DFT results

Ge3 S1 Se1 Te1(010) surface (Cm) (film thickness 7.9 Å) was studied in HSE06@PBE, where its electron affinity χ equals 3.8 eV.
Within GFN1-xTB (tight binding), C6 Si5 Sn1 (Cm) is found to have a mean atomic volume of 12 Å3/atom.
In6Se3TeS2 (Cm) was studied in PET-OMat-S+D3(BJ) (machine-learned potential), where its mean atomic volume equals 29 Å3/atom.
Within r²SCAN, hcp Co(0001) surface (film thickness 18.1 Å) is found to have a density of states within about 0.2 eV of the Fermi energy of 0.690 states/eV per atom, a spin polarization ratio near the Fermi energy of -63.09 % and a largest single-site spin moment (m_max) of 1.975 μ_B.
Al1 Ga3 N8 Y4 (Pm) was studied in PBE, where its effective mass of electrons equals 0.26 m_e.
When BaS (cubic, Fm-3m) is measured, the electron affinity is 0.84 eV (800 K). Within PBE+D3(BJ), NaCl-type BaS(110) surface (film thickness 20.2 Å) is found to have an electron affinity χ of 2.1 eV.
Within PET-OMAD-S (machine-learned potential), Cd1 Sb2 Sn1(11-20) surface (R3m) (film thickness 7.1 Å) is found to have a surface energy σ of 0.4 J m-2.
Within HSE03, Sn2SeTe (R-3m) is found to have a calculated VBM–CBM gap of 0.0 eV.
Within PBEsol, a Se-on-As substitution (Se_As) in Al2 As1 Sb1 (Pmn2_1) (1 out of 8) is found to have a calculated largest energy gap near the Fermi level of 0.686 eV and a calculated energy separation between the highest filled and lowest empty states of 0.000 eV.
Within r²SCAN, a neutral Ti vacancy in HfZrTiN3 (P3m1) (24-atom cell, from the pure elements) (remark: doubtful: it includes the strain energy of another functional's geometry) is found to have a defect formation enthalpy ΔH_f of 2.9 eV.
Within MACE-MPA-0 (machine-learned potential), Te substituting for Se in a sheet of NbSSe (1 in 12) is found to have a ΔE_sub of 0.5 eV.
A (11-20) surface slab of C1 Nb1 Ta1 (thickness t ≈ 9 Å) was studied in PBEsol, where its density of states within about 0.2 eV of the Fermi energy equals 0.589 states/eV per atom.
The (11-20) surface of CdPbSSe (R3m) (8.1 Å film) was studied in HSE06@PBE, where its calculated min. direct gap equals 2.266 eV.
A neutral Ge-on-Ga antisite in Ge2SbGaTe5 (P3m1) (36-atom cell, from the pure elements) was studied in vdW-DF-cx (remark: doubtful: it includes the strain energy of another functional's geometry), where its defect formation enthalpy ΔH_f equals 0.3 eV.
In the lab, SiO2 (quartz, P3121) shows a mean surface energy of 0.78 J/m² (powder). The (0001) surface of alpha-quartz SiO2 (P3221) (5.5 Å film) was studied in PBE+D3(BJ) (remark: doubtful: it includes the strain energy of another functional's geometry), where its surface energy σ equals 2.4 J m-2.
Within RPBE, Nb1 O4 Ti1 (Cmmm) is found to have a mean atomic volume of 12 Å3/atom.
In experiments on TaS2 (P63/mmc), the work function is 5.6 eV. A nanosheet of 6R-TaS2 (thickness of 3 layers) was studied in PBE+D3(BJ), where its workfunction equals 5.1 eV.
Within PBE+D3(BJ), HfZrS2Se2 (P2/m) is found to have a mean atomic volume of 23 Å3/atom.
Within PBE, L12 AuCu3(111) surface (film thickness 4.4 Å) is found to have a ⟨d_NN⟩ of 2.632 Å, a separation of the film's two opposite outermost atomic planes of 2.455 Å and a shortest interatomic contact of 2.613 Å.
Within MACE-MPA-0 (machine-learned potential), Ni2GeSi (P21) (remark: without LO-TO splitting) is found to have a highest phonon wavenumber at q = 0 (without LO–TO splitting) of 339 cm^-1.
S1 Se2 Sn4 Te1 (Pm) was studied in HSE06@PBE, where its calculated min. direct gap equals 1.218 eV.
Within PBE, β-Sn3N4 (P6_3/m) is found to have a mean atomic volume of 17 Å3/atom.
Mg1 O2 Zn1(11-20) surface (P3m1) (film thickness 8.2 Å) was studied in PBE, where its electron affinity χ equals 3.6 eV.
A neutral Ti-site vacancy (V_Ti) in Ni5 Ti1 (F-43m) (calculated in a cell of 24 atoms) was studied in LDA, where its mean outward NN displacement Δr around the defect equals 0.014 Å and its greatest distance moved by any host atom equals 0.061 Å.